When TaMoCN (space group Cm) is calculated with rev-vdW-DF2, the computed band gap is 0.0 eV.
We ran PBE+D3 on Bi2O2Se (space group R-3m) and found that its computed band gap is 1.0 eV.
We ran GGA-PBEsol on InGa2Sb3 (space group I-4m2) (+2.4% biaxial strain in the (100) plane, other dimensions held) and found that its computed band gap is 0.0 eV.
When monoclinic ScYSi2O7 (space group C2) is calculated with GGA-PBEsol, the computed band gap is 4.7 eV.
When rhombohedral ScBiO3 (space group R3c) is calculated with GGA-PBE, the computed band gap is 3.1 eV.
We ran GGA-PBE on orthorhombic BiPb2ScO6 (space group Amm2) and found that its computed band gap is 0.0 eV.
We ran r2SCAN+rVV10 on a 2D form of MnC2N2S2 and found that its computed band gap is 0.0 eV.
We ran GW (G0W0 from LDA) on zinc blende BN (+2% biaxial strain in the (001) plane) and found that its computed band gap is 5.8 eV. As measured, unstrained BN (cubic (zincblende), F-43m) has a band gap of 6.0 eV (indirect).
When BaPbZr2O6 (space group Cm) is calculated with LDA, the computed band gap is 3.4 eV.
We ran LDA on rhombohedral Zn2SeTe (space group R3m) and found that its computed band gap is 0.5 eV. As measured, ZnSe0.5Te0.5 (alloy, F-43m) has a band gap of 2.12 eV.
When α-quartz SiO2 (space group P3221) (-2.4% uniaxial strain along [0001]) is calculated with GGA-PBE, the computed band gap is 5.7 eV. In experiments on unstrained SiO2 (quartz, P3121), the band gap is 9.0 eV (approximate).
We ran HSE06 on trigonal ZnGeN2 (space group P3m1) and found that its computed band gap is 0.5 eV. Experiment gives ZnGeN2 (orthorhombic, Pna21) a band gap of 3.3 eV (direct).
We ran HSE06@PBE on tetragonal Pb2Cs2Cl3Br3 (space group P4mm) (at 0.5 GPa) and found that its computed band gap is 2.6 eV. Experiment gives CsPbBr1.5Cl1.5 (alloy, Pnma) at ambient pressure a band gap of 2.72 eV.
We ran PBE+SOC on a 2D form of TiTe2 and found that its computed band gap is 0.0 eV.
When Cr2CoO4 spinel is calculated with HSEsol, the computed band gap is 3.6 eV. Experimentally, Cr2CoO4 (Fd-3m) has a band gap of 2.5 eV (single crystal, 10 K, optical conductivity onset from reflectivity).
When trigonal Ga2NP (space group P3m1) (at 2.5 GPa) is calculated with GGA-PBEsol, the computed band gap is 0.0 eV.
When HfZr3Se8 (space group C2/m) (+3.6% shear strain between [100] and [010]) is calculated with GGA-PBE, the computed band gap is 0.0 eV.
We ran PBE0 on orthorhombic perovskite TiBaO3 (-2.4% biaxial strain in the (001) plane) and found that its computed band gap is 4.3 eV. As measured, unstrained TiBaO3 (P4mm) has a band gap of 3.2 eV.
When monoclinic Bi2Sb2Se3STe2 (space group Pm) (+0.75% shear strain between [100] and [010]) is calculated with LDA, the computed band gap is 0.4 eV.
We ran HSE06 on tetragonal perovskite TiPbO3 (+0.8% biaxial strain in the (001) plane) and found that its computed band gap is 2.9 eV.
We ran r2SCAN+D3(BJ)-ATM on tetragonal ZrCs2BrI5 (space group I4mm) and found that its computed band gap is 2.0 eV.
We ran HSE06 on a 2D form of SbVC2 (-1.2% biaxial strain in its plane) and found that its computed band gap is 0.9 eV.
We ran LDA on thortveitite (Sc2Si2O7) (space group C2/m) (+1% biaxial strain in the (001) plane) and found that its computed band gap is 4.1 eV.
When tetragonal NbScO4 (space group P-4m2) (at 10 GPa) is calculated with GGA-PBEsol, the computed band gap is 1.8 eV. In experiments on NbScO4 (monoclinic wolframite-type, P2/c) at ambient pressure, the band gap is 4.8 eV (powder, UV-vis diffuse reflectance).
When orthorhombic ZnSiO3 (space group Ibam) (started as C2/c) is calculated with HSE06+D4, the computed band gap is 5.3 eV.
We ran GGA-PBEsol on monoclinic MoWSi4 (space group P2) (+0.8% biaxial strain in the (010) plane) and found that its computed band gap is 0.0 eV.
When Ba2PbTi3O9 (space group P-3m1) is calculated with HSE06, the computed band gap is 3.0 eV.
When LiF is calculated with GLLB-SC, the computed band gap is 14.6 eV. Measurements on it find a band gap of 13.6 eV (direct, at zone centre).
When WCo3GeSi3 (space group R3) is calculated with GGA-PBEsol, the computed band gap is 0.0 eV.
When fluoroperovskite CaCsF3 is calculated with GGA-PBEsol, the computed band gap is 7.1 eV.
When tetragonal CoNb4Si (space group P4/mcc) is calculated with r²SCAN, the computed band gap is 0.0 eV. Measurements on CoNb4Si (P4/mcc) find a band gap of 0 eV (a metal, no gap).
We ran LDA (VWN) on cinnabar-type HgSe (space group P3_221) and found that its computed band gap is 0.5 eV. When HgSe (F-43m) is measured, the band gap is 0.0 eV (zero-gap material).